First-principles data

DFT-PBEsol gives ZrHf3CN2 (I4mm) a mean atomic volume of 13.4 A^3/atom.
BEEF-vdW predicts that Ta4Ti2ZrHfGe4 (Amm2) has a mean atomic volume of 18.1 A^3/atom.
DFT-r2SCAN gives Cd2GeO4 (C2/m) a mean atomic volume of 11.7 A^3/atom. As measured, Cd2GeO4 (Pnma) has a volume of 13.54 Å³/atom (diffraction).
DFT-r2SCAN predicts that Hf2SiO (P6_3/mmc) has a mean atomic volume of 14.5 A^3/atom.
DFT-PBEsol predicts that A7 Sb (-1.5% (10-10) biaxial strain) has a mean atomic volume of 29.3 A^3/atom. Experiment gives unstrained Sb (R-3m) a volume of 29.99 Å³/atom (78 K, diffraction).
MACE-MPA-0 (machine-learned potential) gives PtCo2Ti (Cmmm) a mean atomic volume of 13.0 A^3/atom.
DFT-PBEsol gives GaZn2SrGe (Imm2) a mean atomic volume of 19.6 A^3/atom.
DFT-r2SCAN predicts that BaTiO3 (P21/m) has a mean atomic volume of 17.8 A^3/atom. In the lab, BaTiO3 (R3m) shows a volume of 12.84 Å³/atom (diffraction).
DFT (LDA) predicts that AlIn3As4 (R3m) has a mean atomic volume of 26.2 A^3/atom.
vdW-DF3-opt2 gives BeCd2O3 (Imm2) a mean atomic volume of 12.5 A^3/atom.
AM05 gives SrCuGe3 (I4mm) a mean atomic volume of 19.4 A^3/atom.
DFT-r2SCAN gives PdSe2 (Pa-3) (+1.5% biaxial strain in the (001) plane) a mean atomic volume of 20.4 A^3/atom. Measurements on unstrained PdSe2 (Pbca) find a volume of 21.20 Å³/atom (diffraction).
DFT (LDA) gives fluorite-type CoSi2 (Fm-3m) (-2% [111] uniaxial strain) a mean atomic volume of 12.1 A^3/atom. When unstrained CoSi2 (Fm-3m) is measured, the volume is 12.87 Å³/atom (diffraction).
sX-LDA gives AlMo6Ge (Pm-3) a mean atomic volume of 14.7 A^3/atom.
SCAN gives YBaNO (P4/mmm) a mean atomic volume of 18.0 A^3/atom.
DFT-r2SCAN predicts that ilmenite-type SnTiO3 (R-3) has a mean atomic volume of 15.9 A^3/atom.
MACE-MPA-0 (machine-learned potential) predicts that NiCo2Ge2 (R3m) (under 4 GPa pressure) has a mean atomic volume of 11.7 A^3/atom.
DFT-PBEsol gives GaPt2TiSr (I-4m2) (-1% (001) biaxial strain) a mean atomic volume of 19.5 A^3/atom.
DFT-PBEsol predicts that Pb4S2SeTe (Cm) has a mean atomic volume of 28.1 A^3/atom.
DFT-PBEsol predicts that GaTi6Sb (Pm-3) has a mean atomic volume of 16.4 A^3/atom.
MACE-MPA-0 (machine-learned potential) predicts that Ca4RbKCs2Sb4 (I4mm) (-1% [100] uniaxial strain) has a mean atomic volume of 40.9 A^3/atom.
GAM predicts that KAg3ZrSe4 (P-43m) has a mean atomic volume of 33.1 A^3/atom.
DFT-r2SCAN gives ScY3O (Pm-3m) a mean atomic volume of 23.2 A^3/atom.
DFT-r2SCAN predicts that SnPtMg (F-43m) has a mean atomic volume of 20.8 A^3/atom.
mBEEF predicts that GaAlP2 (R3m) has a mean atomic volume of 20.4 A^3/atom.
DFT-r2SCAN predicts that Ga2Al2BN5 (Imm2) has a mean atomic volume of 9.8 A^3/atom.
mBEEF predicts that Sn2GeSi (Pmm2) (under 1 GPa pressure) has a mean atomic volume of 27.3 A^3/atom.
DFT-r2SCAN gives SnPb7Se8 (P4/mmm) a mean atomic volume of 29.3 A^3/atom.
DFT-r2SCAN predicts that Rb3TlCl4 (I4/mmm) (+1.5% biaxial strain in the (100) plane) has a mean atomic volume of 36.3 A^3/atom.
HSEsol gives GePb3C3Sn (Cm) a mean atomic volume of 19.9 A^3/atom.
rev-vdW-DF2 gives zincblende BeSe (F-43m) a mean atomic volume of 17.2 A^3/atom.
DFT-r2SCAN gives NiEuGe3 (I4mm) a mean atomic volume of 18.4 A^3/atom.